formula, space group, case, method, calculated lowest direct bandgap [eV], observed
NaNbSe2, P63/mmc, -1.2% biaxial strain in the (0001) plane, PBE0@PBE, 2.332, -
Cs4HfSnCl12, R-3m, +3% biaxial strain in the (10-10) plane, HSE06@PBE, 4.321, -
ordered Bi2S1.5Te1.5, -, "two-dimensional structure, in-plane strain: +0.8%, biaxial", HSE06 hybrid DFT, 1.247, -
Y2AlBN4, #8, -, MS2, 2.400, -
Li6PBi, P-6m2, -1.5% biaxial strain in the (0001) plane, SCAN, 1.535, -
Li7BiO6, R3, on the lattice of Li7NbO6, PW91, 2.646, -
wurtzite LiCl, -, -, HSE06 hybrid DFT, 7.126, LiCl (Fm-3m): band gap 9.4 eV
CaPbZr2O6, #121, -, RPBE, 3.454, -
LaNbO4, P-4m2, -, HSE03, 3.101, "LaNbO4 (monoclinic fergusonite, C2/c): band gap 4.35 eV (powder, UV-vis diffuse reflectance)"
Cs2NaInF6, Fm-3m, -, GGA-PBE, 5.307, -
ordered W0.5Mo0.5O3, #74, P = 4 GPa, HSE06@PBE, 1.818, -
MgAl2SiO6, #164, +3% (0001) biaxial strain, GW (G0W0@PBEsol), 3.013, -